Simulation summary

Formula, Space group, Case, Method, Remark, Result, lab value
SrMoF₆, "R-3, no. 148", -, PBEsol, -, density of states N(E) averaged over approximately EF ± 0.4 eV 0.516 states/eV per atom; DOS spin polarization near EF 100 %; maximum spin magnetic moment on a single atom 1.234 μB, -
VSe₂H, -, "neutral Se vacancy (Vac_Se) in a sheet, calculated in a cell of 48 atoms", vdW-DF-cx, -, ionization potential (IP) 5.6 eV, -
ordered Mg₀.₂₅Cd₀.₅Hg₀.₂₅Te, "I-4, no. 82", "As replacing Te (As_Te), 1 out of 16", LC-ωPBE, -, maximum spin magnetic moment on a single atom 0.282 μB, -
MgZr₃Ir₂NiAl₂, "Amm2, no. 38", -, SevenNet-0 (machine-learned potential), -, mean atomic volume 18 Å³/atom, -
PdNiSn, P21/m, "(100) surface, 7.7 Å film", HSE06, doubtful: it includes the strain energy of another functional's geometry, E_surf 1.4 J/m², -
NiAl2O4, Imma, "neutral Li interstitial, 28-atom cell, from the pure elements", PBEsol, -, defect formation enthalpy ΔHf 1.0 eV, -
In₂GaP₂Sb(100) surface, "I-4m2, no. 119", slab thickness = 10.5 Å, HSE06, -, theoretical Eg 1.0 eV, -
RbKCa2Sb2, P4mm, "Sr substituting for Rb, 1 in 4", r2SCAN0, -, theoretical max. energy gap near EF 1.356 eV; theoretical electronic gap between occupied and empty levels 0.953 eV; net spin magnetic moment per cell 0.996 μB; maximum spin magnetic moment on a single atom 0.033 μB, -
K₂LiSb, "Cmcm, no. 63", "neutral Li vacancy (V_Li), calculated in a cell of 32 atoms", PBEsol, -, theoretical max. energy gap near EF 0.584 eV; theoretical electronic gap between occupied and empty levels 0.000 eV, -
V₂CdBr₆, "C2/m, no. 12", -, HSE06+D3, not the ground state, lattice constant a 14.42 angstrom; b lattice parameter 3.880 angstrom; unit-cell parameter c 9.276 angstrom; volumetric mass density 4.604 g/cm³; average nearest-neighbor distance 2.663 angstrom; interaxial angle β in the conventional cell 105.4 deg, -
Ti₅AlPb₂(100) surface, "I4/mcm, no. 140", slab thickness = 10.6 Å, r2SCAN, -, average nearest-neighbor distance 2.703 angstrom; vertical distance between the film's topmost and bottommost nuclei 9.259 angstrom; smallest interatomic separation 2.607 angstrom, -
Sc₄Rh₂AuCu, "R-3m, no. 166", "Pd replacing Cu (Pd_Cu), 1 out of 4", HISS, -, density of states N(E) averaged over approximately EF ± 0.4 eV 0.423 states/eV per atom, -
MgGeP2, I-42d, "Bi substituting for P, 3.12% Bi", HSE06, -, lattice constant a 5.786 angstrom; unit-cell parameter c 10.66 angstrom; mean distance between the dopant and its 4 nearest neighbours 2.713 angstrom; lattice volume change on a per-atom basis 1.291 %, -
Cs2ZnSnSe4, I-42m, -, PBEsol, -, hole effective mass (harmonic mean over directions) 0.555 mₑ; Voigt–Reuss–Hill shear modulus 11.59 GPa; polycrystalline Young's modulus (Hill) 29.54 GPa; elastic stiffness c11 36.85 GPa; elastic stiffness c12 11.29 GPa; elastic stiffness c13 7.49 GPa, -
Pt₃B₂(10-10) surface, "R-3c, no. 167", slab thickness = 3.4 Å, r2SCAN, -, vacuum work function 5.1 eV, -
Ti₂NbIn(110) surface, "Fm-3m, no. 225", slab thickness = 4.6 Å, PBEsol+DMFT, -, long-time d-shell moment in the paramagnet (maximum over sites) 0.270 μB; largest instantaneous d-shell magnetic moment 1.824 μB; m*/m_band 1.227, -
tetragonal scheelite BVO, -, -, r2SCAN+D3(BJ)-ATM, -, mean atomic volume 13 Å³/atom, BiVO4 (Pbcn): volume = 13.44 Å³/atom (diffraction)
Ni3B, Cmcm, "Co substituting for Ni (14-fold site), 1 in 18", HSEsol, -, density of states N(E) averaged over approximately EF ± 0.4 eV 0.375 states/eV per atom; DOS spin polarization near EF -4.90 %; net spin magnetic moment per cell 2.473 μB; maximum spin magnetic moment on a single atom 1.891 μB, -
ordered Ga₀.₇₅Al₀.₂₅Se, "P6₃mc, no. 186", "neutral Ga vacancy (V_Ga) (site 2 of 3), 48-atom simulation cell, with respect to the elemental phases", r2SCAN+D3(BJ), -, defect formation enthalpy ΔHf 3.1 eV, -
MnPdO4, -, "F substituting for O (next to 2 Mn and 1 Pd) in a sheet, 1 in 24", r2SCAN+rVV10, not the ground state, net spin magnetic moment per cell 17 μB; maximum spin magnetic moment on a single atom 2.710 μB, -
perovskite LuGaO₃(100) surface, -, slab thickness = 8.3 Å, r2SCAN, -, CBM depth below vacuum 3.4 eV, -
Li₂Ni₁₃Au₅, "C2/m, no. 12", intermediate defect pair, PBEsol, -, density of states N(E) averaged over approximately EF ± 0.4 eV 1.360 states/eV per atom; DOS spin polarization near EF -47.15 %; net spin magnetic moment per cell 6.07 μB; maximum spin magnetic moment on a single atom 0.488 μB; pair interaction energy E_int (negative values indicate attraction) 0.136 eV, -
TiGeO₄(100) surface, "C2/m, no. 12", slab thickness = 14.0 Å, r2SCAN, -, ionization potential (IP) 6.4 eV, -
Nb₂MoAlC₂, "P3m1, no. 156", "neutral Mo antisite on the Al site (Mo_Al) (next to 6 Al, 3 Mo and 3 Nb), calculated in a cell of 48 atoms", r2SCAN, -, density of states N(E) averaged over approximately EF ± 0.4 eV 0.410 states/eV per atom, -
Ca₃RhCu(001) surface, "Pmmn, no. 59", slab thickness = 6.5 Å, rVV10, doubtful: it includes the strain energy of another functional's geometry, E_surf 0.6 J/m², -
HfPd₆Al, "P4/mmm, no. 123", "neutral Pd vacancy (V_Pd) (next to 2 Al, 2 Hf and 8 Pd), calculated in a cell of 32 atoms", r2SCAN, -, average nearest-neighbor outward relaxation at the defect site -0.053 angstrom; maximum displacement of a host atom from its unrelaxed position 0.235 angstrom, -
lanthanum lutetium oxide (LaLuO₃), "R-3, no. 148", -, PBEsol, -, compression modulus 131 GPa, -
ScTi₂Al₄, "I4/mmm, no. 139", "neutral Ti antisite on the Sc site (Ti_Sc), calculated in a cell of 28 atoms", vdW-DF2, -, density of states N(E) averaged over approximately EF ± 0.4 eV 0.933 states/eV per atom, -
Mg₂CuNiGe₂, -, "film, in (010) orientation,, film thickness ca. 12 Å, Miller indices {001} in the underlying tetragonal lattice, Cd substitution at the outermost Mg positions", PBEsol, -, vacuum work function 4.3 eV, -
Ga₆N₂P₃As, "P3m1, no. 156", "Si replacing As (Si_As), 1 out of 4", HSE06, -, theoretical electronic gap between occupied and empty levels 0.000 eV, -
LaPd₂Au, "Pmma, no. 51", -, SOGGA, -, density of states N(E) averaged over approximately EF ± 0.2 eV 0.312 states/eV per atom, -
BaPd₃Ga₄, "P4/mmm, no. 123", "neutral native Ba interstitial (Baᵢ), calculated in a cell of 32 atoms", SOGGA, -, density of states N(E) averaged over approximately EF ± 0.4 eV 0.469 states/eV per atom, -